Computed values

We ran PET-OMat-S (machine-learned potential) on mu-Nb7Ni6 and found that its cell volume per atom is 14.6 Å3/atom.

We ran DFT-r2SCAN on WNi7 in P-6m2, no. 187 (+3% uniaxial strain along [1-100]) and found that its cell volume per atom is 11.2 Å3/atom.

When Pt3In2 in P6_3/mmc, no. 194 (-2% uniaxial strain along [1-100]) is calculated with DFT-PBEsol, the cell volume per atom is 18.4 Å3/atom.

We ran DFT-PBEsol on Li3Y3Pd2PtSi3 in Cc, no. 9 and found that its cell volume per atom is 16.2 Å3/atom.

We ran DFT-PBEsol on ordered Ta0.5Nb0.5W3 in P4/mmm, no. 123 (+2% biaxial strain in the (001) plane) and found that its cell volume per atom is 16.4 Å3/atom.

When Nb2RuPd3Si4 in P-4m2 (at 15 GPa) is calculated with MACE-MPA-0 (machine-learned potential), the cell volume per atom is 14.4 Å3/atom.

We ran DFT-HSE06 on Rb2SrSn2Se4 in C2/m, no. 12 and found that its cell volume per atom is 33.8 Å3/atom.

We ran DFT-PBEsol on ordered SnPbS0.5Se1.5 in P3m1, no. 156 (at 4.5 GPa) and found that its cell volume per atom is 30.2 Å3/atom.

We ran DFT-r2SCAN on Au3In4Sn in P4mm, no. 99 and found that its cell volume per atom is 22.6 Å3/atom.

We ran LDA+U on A-type Y2O3 in P-3m1 and found that its cell volume per atom is 12.9 Å3/atom. In experiments on Y2O3 (Ia-3), the volume is 14.89 Å³/atom (diffraction).

When CsTaCl6 in C2/m, no. 12 is calculated with DFT-PBEsol, the cell volume per atom is 32.5 Å3/atom.

When Ir2Ge3 in C2/c is calculated with DFT-r2SCAN, the cell volume per atom is 17.7 Å3/atom.

When CO2 phase III is calculated with optB88-vdW, the cell volume per atom is 13.7 Å3/atom. Experimentally, CO2 (Pa-3) has a volume of 14.82 Å³/atom (150 K, diffraction).

We ran DFT-PBEsol on Pt2Al in I4/mmm, no. 139 and found that its cell volume per atom is 14.4 Å3/atom.

We ran r2SCAN+D3(BJ) on C5H6N4O in P2_1, no. 4 and found that its cell volume per atom is 8.7 Å3/atom. In experiments on it, the volume is 9.37 Å³/atom (295 K, diffraction).

When MgHg2S3 in Imm2, no. 44 is calculated with DFT-HSE06, the cell volume per atom is 24.8 Å3/atom.